Crystal	Space group	Case	measured	Method	Remark	Result
MgZn3Se4	I-42m	Mg on Zn's site, site 4d at 0 0.5 0.25, in the growth that favours it most	-	r2SCAN with HSE06 band edges	-	formation energy with Fermi level in mid gap 0.01 eV
tetragonal lanthanum oxyfluoride	-	-	LaOF (R-3m): formation enthalpy -1211 kJ/mol (powder, 298 K, oxide melt drop solution calorimetry)	r²SCAN	-	formation energy -4.16 eV per atom
triclinic C₂₄H₁₈CuN₂O₈	P-1	(1 0 0) surface, outermost layer H (out of C₂H₂), subsurface O, C, 2 H (out of CH₂), a half-occupied layer of C, C (out of CH₂), O, C₂H (out of C₂H₂) and C₂O	-	r2SCAN+rVV10	-	filled surface states above valence top 0.20 eV; tensile surface stress averaged over directions 0.0 N/m
baddeleyite (zirconia)	-	O-site N (N_O)	-	HSE06	-	net spin moment (charge +5) 0 μB; net spin moment (charge +4) 1 μB; net spin moment (charge +2) 1 μB; net spin moment (charge -1) 0 μB
alpha-silicon nitride	-	interstitial As atom (Asᵢ)	-	DD-RSH-CAM	further charges may be stable	transition level above valence band (+3/+2) 1.15 eV; transition level below conduction band (+3/+2) 6.15 eV; transition level above valence band (+2/+1) 2.67 eV; transition level below conduction band (+2/+1) 4.62 eV; transition level above valence band (+1/0) 3.31 eV; transition level below conduction band (+1/0) 3.99 eV
triclinic C₁₁H₁₈CdO₁₀	P-1	(1 0 0) surface, outermost layer O, subsurface H (out of CH₂O), O, CH (out of CH₂O), HO (out of CH₂O), CHO (out of CH₂O) and H, from the bulk band edges	-	HSE06	-	ionization potential 6.43 eV
orthorhombic Ba1 Be2 O7 Si2	Pmn2₁	Si-site Al (Al_Si)	-	r2SCAN with HSE06 band edges	-	emission width at 300 K (electron capture at charge 0) 0.78 eV
monoclinic O9 Ti1 V3	C2/c	-	-	r²SCAN	-	computed whole band gap of the insulating spin 2.82 eV
hexagonal F1 La1 O3 Si1	P-62c	(10-10) surface, outermost layer 2 O, subsurface 2 La, from the bulk band edges	-	HSE06	-	ionization potential 6.93 eV
BiRuSe	P21/c	Se vacancy	-	r2SCAN with HSE06 band edges	-	emission width at 300 K (hole capture at charge -2) 0.18 eV
tetragonal Mg2 S1 Te1	I-42d	(1 0 1) surface, outermost layer a half-occupied layer of Te, subsurface Mg, from the bulk band edges	-	HSE06	-	ionization potential 6.69 eV
sillimanite-type lithium zinc fluorosulfate	-	(0 0 1) surface, outermost layer 2 O, subsurface Zn, from the bulk band edges	-	r²SCAN	-	ionization potential 7.64 eV
B-niobium pentoxide	C2/c	O vacancy (V_O), site 8f at 0.11 0.45 0.97	-	HSE06	further charges may be stable	zero phonon line (hole capture at charge +1) 3.46 eV; relaxation energy (hole capture at charge +1) 0.99 eV; mean phonon energy (hole capture at charge +1) 81 meV; lower bound on the Huang Rhys factor (hole capture at charge +1) 12.3; classical barrier to nonradiative capture (hole capture at charge +1) 1.54 eV; emission peak if radiative (hole capture at charge +1) 2.47 eV
tetragonal As2 Cr2 Sr1	I4/mmm	(1 0 1) surface, outermost layer As, subsurface Cr	-	r²SCAN	-	work function 4.50 eV
monoclinic Cr1 Mn2 Se6	C2/m	-	-	r2SCAN+rVV10	-	exfoliation energy 20.4 meV/Å²; exfoliation energy 73 meV/atom; exfoliation energy from a better stacking 22.6 meV/Å²; layer states at Fermi level 0.20 per eV per atom; layer work function 5.77 eV
orthorhombic Ba1 F4 O1 V1	Fdd2	(1 1 0) surface, outermost layer OF, subsurface F, from the bulk band edges	-	r2SCAN+U	-	electron affinity 3.93 eV